PET-OMat-S (machine-learned potential) gives Ga$_2$InB$_2$As$_5$ in R3m a c$_{44}$ of 37.44 GPa, a ν$_{VRH}$ of 0.264, a Vickers hardness H$_V$ from an empirical formula of 5.983 GPa, a longitudinal wave speed c$_L$ in a polycrystal of 4.867 km s⁻¹, a polycrystalline shear wave velocity of 2.758 km s⁻¹ and a Debye temperature Θ$_D$ from the average sound velocity of 332.3 K.

In the lab, GeO2 (P42/mnm) shows a C44 of 161.5 GPa (single crystal, ultrasonics), a Poisson's ratio of 0.256 (rutile, 293 K, Hill average of single-crystal elastic constants, ultrasonic pulse), a longitudinal speed of sound of 8.56 km/s (rutile, 298 K), a transverse speed of sound of 4.9 km/s (rutile, 298 K) and a Debye temperature of 870 K (tetragonal). PBEsol gives rutile germanium oxide a c$_{44}$ of 142.0 GPa, a ν$_{VRH}$ of 0.258, a longitudinal wave speed c$_L$ in a polycrystal of 8.133 km s⁻¹, a polycrystalline shear wave velocity of 4.646 km s⁻¹ and a Debye temperature Θ$_D$ from the average sound velocity of 727.6 K.

PET-OMAD-S (machine-learned potential) predicts that AgCu8 in I4/mmm has a c$_{44}$ of 81.02 GPa, a ν$_{VRH}$ of 0.354, a longitudinal wave speed c$_L$ in a polycrystal of 4.706 km s⁻¹, a polycrystalline shear wave velocity of 2.239 km s⁻¹ and a Debye temperature Θ$_D$ from the average sound velocity of 327.9 K.

PET-OMat-S (machine-learned potential) predicts that BaGa3Al4 in P4/mmm has a c$_{44}$ of 46.92 GPa, a ν$_{VRH}$ of 0.238, a longitudinal wave speed c$_L$ in a polycrystal of 4.767 km s⁻¹, a polycrystalline shear wave velocity of 2.794 km s⁻¹ and a Debye temperature Θ$_D$ from the average sound velocity of 331.2 K.

PBEsol predicts that the Mg-Ca-Au-Ag compound MgCaAuAg in F-43m has a c$_{44}$ of 17.82 GPa, a Drude ħω_p (rms average over x, y and z) of 6.558 eV, a direction-averaged ρλ of 10.32 10⁻¹⁶ Ω m², a ν$_{VRH}$ of 0.381, a longitudinal wave speed c$_L$ in a polycrystal of 3.342 km s⁻¹ and a polycrystalline shear wave velocity of 1.466 km s⁻¹.

MACE-MPA-0 (machine-learned potential) predicts that the Co-In-Al compound Co$_3$InAl$_2$ in P4/mmm has a c$_{44}$ of 109.5 GPa, a ν$_{VRH}$ of 0.273, a longitudinal wave speed c$_L$ in a polycrystal of 6.035 km s⁻¹, a polycrystalline shear wave velocity of 3.372 km s⁻¹ and a Debye temperature Θ$_D$ from the average sound velocity of 477.8 K.

PET-OMAD-S (machine-learned potential) gives Zr$_2$N$_2$O in I4/mmm a c$_{44}$ of 17.27 GPa, a ν$_{VRH}$ of 0.384, a longitudinal wave speed c$_L$ in a polycrystal of 6.884 km s⁻¹, a polycrystalline shear wave velocity of 2.988 km s⁻¹ and a Debye temperature Θ$_D$ from the average sound velocity of 387.1 K.

PBEsol gives the Ba-Mg-Cu-Bi compound Ba$_3$Mg$_2$Cu$_2$Bi$_4$ in P-3m1 a c$_{44}$ of 26.82 GPa, a ν$_{VRH}$ of 0.242, a longitudinal wave speed c$_L$ in a polycrystal of 3.232 km s⁻¹, a polycrystalline shear wave velocity of 1.886 km s⁻¹ and a Debye temperature Θ$_D$ from the average sound velocity of 197.9 K.

PET-MAD-S 1.6 (machine-learned potential) predicts that barium strontium antimonide (Ba$_2$SrSb$_2$) in P-3m1 has a c$_{44}$ of 18.19 GPa, a ν$_{VRH}$ of 0.269, a longitudinal wave speed c$_L$ in a polycrystal of 3.280 km s⁻¹, a polycrystalline shear wave velocity of 1.844 km s⁻¹ and a Debye temperature Θ$_D$ from the average sound velocity of 174.6 K.

SevenNet-0 (machine-learned potential) gives Pd2PtCu in P4/mmm a c$_{44}$ of 83.90 GPa, a ν$_{VRH}$ of 0.382, a longitudinal wave speed c$_L$ in a polycrystal of 4.471 km s⁻¹, a polycrystalline shear wave velocity of 1.952 km s⁻¹ and a Debye temperature Θ$_D$ from the average sound velocity of 268.7 K.

MACE-MPA-0 (machine-learned potential) predicts that magnesium gallium hafnium oxide (MgGa$_2$HfO$_6$) in R3 has a c$_{44}$ of 61.76 GPa, a ν$_{VRH}$ of 0.307, a longitudinal wave speed c$_L$ in a polycrystal of 6.131 km s⁻¹, a polycrystalline shear wave velocity of 3.237 km s⁻¹ and a Debye temperature Θ$_D$ from the average sound velocity of 486.7 K.

PET-OMat-S (machine-learned potential) predicts that Cd4MgS5 in R3m has a c$_{44}$ of 15.66 GPa, a ν$_{VRH}$ of 0.349, a longitudinal wave speed c$_L$ in a polycrystal of 4.343 km s⁻¹, a polycrystalline shear wave velocity of 2.093 km s⁻¹ and a Debye temperature Θ$_D$ from the average sound velocity of 237.8 K.

MACE-MPA-0 (machine-learned potential) gives Ti4Ru4C3N in I4mm a c$_{44}$ of 126.2 GPa, a ν$_{VRH}$ of 0.269, a longitudinal wave speed c$_L$ in a polycrystal of 7.465 km s⁻¹, a polycrystalline shear wave velocity of 4.198 km s⁻¹ and a Debye temperature Θ$_D$ from the average sound velocity of 618.0 K.

rVV10 gives the Mg-Ti-Au-Li compound MgTiAuLi in F-43m a c$_{44}$ of 73.16 GPa, a ν$_{VRH}$ of 0.260, a longitudinal wave speed c$_L$ in a polycrystal of 4.647 km s⁻¹, a polycrystalline shear wave velocity of 2.647 km s⁻¹ and a Debye temperature Θ$_D$ from the average sound velocity of 342.5 K.

MACE-MPA-0 (machine-learned potential) predicts that the Pt-Ir-Cu compound Pt$_2$IrCu$_3$ in P4/mmm has a c$_{44}$ of 94.91 GPa, a ν$_{VRH}$ of 0.345, a longitudinal wave speed c$_L$ in a polycrystal of 4.155 km s⁻¹, a polycrystalline shear wave velocity of 2.021 km s⁻¹ and a Debye temperature Θ$_D$ from the average sound velocity of 282.9 K.

PET-OMAD-S (machine-learned potential) predicts that SbInSe$_2$ in R-3m has a c$_{44}$ of 33.48 GPa, a ν$_{VRH}$ of 0.333, a longitudinal wave speed c$_L$ in a polycrystal of 3.409 km s⁻¹, a polycrystalline shear wave velocity of 1.707 km s⁻¹ and a Debye temperature Θ$_D$ from the average sound velocity of 191.9 K.

PET-MAD-S 1.6 (machine-learned potential) gives gallium aluminum antimonide (Ga$_6$AlSb$_7$) in R3m a c$_{44}$ of 24.04 GPa, a ν$_{VRH}$ of 0.263, a Vickers hardness H$_V$ from an empirical formula of 4.186 GPa, a longitudinal wave speed c$_L$ in a polycrystal of 4.028 km s⁻¹, a polycrystalline shear wave velocity of 2.285 km s⁻¹ and a Debye temperature Θ$_D$ from the average sound velocity of 246.2 K.

PBEsol predicts that titanium nitride (Ti$_3$N) in P6$_3$22 has a c$_{44}$ of 75.97 GPa, a ν$_{VRH}$ of 0.305, a longitudinal wave speed c$_L$ in a polycrystal of 7.466 km s⁻¹, a polycrystalline shear wave velocity of 3.957 km s⁻¹ and a Debye temperature Θ$_D$ from the average sound velocity of 553.5 K.

SevenNet-l3i5 (machine-learned potential) gives Ga$_4$PAsSb$_2$ in P-4m2 a c$_{44}$ of 32.38 GPa, a ν$_{VRH}$ of 0.285, a Vickers hardness H$_V$ from an empirical formula of 4.131 GPa, a longitudinal wave speed c$_L$ in a polycrystal of 4.232 km s⁻¹, a polycrystalline shear wave velocity of 2.322 km s⁻¹ and a Debye temperature Θ$_D$ from the average sound velocity of 261.1 K.

PET-MAD-S 1.6 (machine-learned potential) gives Sc2InAlN4 in R-3m a c$_{44}$ of 117.5 GPa, a ν$_{VRH}$ of 0.244, a longitudinal wave speed c$_L$ in a polycrystal of 8.381 km s⁻¹, a polycrystalline shear wave velocity of 4.877 km s⁻¹ and a Debye temperature Θ$_D$ from the average sound velocity of 727.4 K.

PET-OMat-S (machine-learned potential) predicts that lanthanum gold copper germanide (La$_2$AuCuGe$_2$) in P-6m2 has a c$_{44}$ of 36.44 GPa, a ν$_{VRH}$ of 0.287, a longitudinal wave speed c$_L$ in a polycrystal of 3.914 km s⁻¹, a polycrystalline shear wave velocity of 2.141 km s⁻¹ and a Debye temperature Θ$_D$ from the average sound velocity of 249.2 K.

PET-OMAD-S (machine-learned potential) gives AuGeP in R3m a c$_{44}$ of 12.02 GPa, a ν$_{VRH}$ of 0.327, a longitudinal wave speed c$_L$ in a polycrystal of 3.751 km s⁻¹, a polycrystalline shear wave velocity of 1.903 km s⁻¹ and a Debye temperature Θ$_D$ from the average sound velocity of 229.3 K.

PET-OMAD-S (machine-learned potential) predicts that GaAl2PN2 in P3m1 has a c$_{44}$ of 64.45 GPa, a ν$_{VRH}$ of 0.293, a Vickers hardness H$_V$ from an empirical formula of 10.04 GPa, a longitudinal wave speed c$_L$ in a polycrystal of 7.734 km s⁻¹, a polycrystalline shear wave velocity of 4.184 km s⁻¹ and a Debye temperature Θ$_D$ from the average sound velocity of 586.5 K.

PET-OMat-S+D3(BJ) (machine-learned potential) predicts that MgZn5Se4Te2 in P31m has a c$_{44}$ of 17.72 GPa, a ν$_{VRH}$ of 0.325, a longitudinal wave speed c$_L$ in a polycrystal of 4.065 km s⁻¹, a polycrystalline shear wave velocity of 2.070 km s⁻¹ and a Debye temperature Θ$_D$ from the average sound velocity of 236.0 K.

SevenNet-l3i5 (machine-learned potential) gives Zr2V3Ir in R-3m a c$_{44}$ of 24.82 GPa, a ν$_{VRH}$ of 0.455, a longitudinal wave speed c$_L$ in a polycrystal of 4.855 km s⁻¹, a polycrystalline shear wave velocity of 1.403 km s⁻¹ and a Debye temperature Θ$_D$ from the average sound velocity of 186.6 K.

SevenNet-0 (machine-learned potential) predicts that Co2Ge2STe3 in R3m has a c$_{44}$ of 7.07 GPa, a ν$_{VRH}$ of 0.422, a longitudinal wave speed c$_L$ in a polycrystal of 2.720 km s⁻¹, a polycrystalline shear wave velocity of 0.998 km s⁻¹ and a Debye temperature Θ$_D$ from the average sound velocity of 119.5 K.

SevenNet-l3i5 (machine-learned potential) predicts that sodium mercury bismuth fluoride (NaHgBiF$_6$) in P3 has a c$_{44}$ of 22.25 GPa, a ν$_{VRH}$ of 0.350, a longitudinal wave speed c$_L$ in a polycrystal of 3.698 km s⁻¹, a polycrystalline shear wave velocity of 1.776 km s⁻¹ and a Debye temperature Θ$_D$ from the average sound velocity of 248.4 K.

PBEsol gives the Ti-Pd-Ni-In compound TiPdNiIn in F-43m a c$_{44}$ of 62.91 GPa, a ν$_{VRH}$ of 0.401, a longitudinal wave speed c$_L$ in a polycrystal of 4.807 km s⁻¹, a polycrystalline shear wave velocity of 1.951 km s⁻¹ and a Debye temperature Θ$_D$ from the average sound velocity of 266.6 K.

PET-OMat-S (machine-learned potential) gives Sc$_2$MgGeO$_6$ in R-3 a c$_{44}$ of 64.69 GPa, a ν$_{VRH}$ of 0.252, a longitudinal wave speed c$_L$ in a polycrystal of 7.451 km s⁻¹, a polycrystalline shear wave velocity of 4.292 km s⁻¹ and a Debye temperature Θ$_D$ from the average sound velocity of 637.4 K.

PET-OMat-S (machine-learned potential) gives Ru$_4$GeSi$_3$ in R3 a c$_{44}$ of 74.81 GPa, a ν$_{VRH}$ of 0.307, a longitudinal wave speed c$_L$ in a polycrystal of 5.890 km s⁻¹, a polycrystalline shear wave velocity of 3.110 km s⁻¹ and a Debye temperature Θ$_D$ from the average sound velocity of 433.6 K.

PET-OMat-S (machine-learned potential) gives Mn$_2$La$_2$O$_3$S$_2$ in I4/mmm (remark: not the ground state) a c$_{44}$ of 29.64 GPa, a ν$_{VRH}$ of 0.281, a longitudinal wave speed c$_L$ in a polycrystal of 5.019 km s⁻¹, a polycrystalline shear wave velocity of 2.770 km s⁻¹ and a Debye temperature Θ$_D$ from the average sound velocity of 354.1 K.

HSE06 gives the Li-La-Sc-Cd compound LiLaScCd in F-43m a c$_{44}$ of 28.69 GPa, a ν$_{VRH}$ of 0.298, a longitudinal wave speed c$_L$ in a polycrystal of 3.883 km s⁻¹, a polycrystalline shear wave velocity of 2.081 km s⁻¹ and a Debye temperature Θ$_D$ from the average sound velocity of 233.2 K.